Simulation summary

According to RPBE, cubic cesium silver bismuth bromide has a lattice constant a of 11.805 Å. As measured, it has a = 11.25 Å (cubic double perovskite, powder X-ray diffraction).
At the BEEF-vdW level, pyrite-type manganese ditelluride shows a lattice constant a of 6.989 Å. In experiments on it, a = 6.95 Å (C2 (pyrite type), diffraction).